DFT results

HfSiSe (space group P4/nmm) by r2SCAN meta-GGA → volume 18.0 A^3/atom [measured: volume 18.27 Å³/atom (diffraction)]
In4GaSb2As3 (space group Cm) by GAM → volume 32.5 A^3/atom
HfZr₅C₃N₃ (space group Cm) by r2SCAN meta-GGA → volume 12.5 A^3/atom
CaCo₃V₄O₁₂ (space group Im3̄) by r2SCAN meta-GGA → volume 9.8 A^3/atom